{"compound": "MoF3", "space_group": "Pm-3m", "expt.": "volume 14.81 Å³/atom (diffraction)", "method": "DFT (PBEsol)", "mean atomic volume [A^3/atom]": 16.9}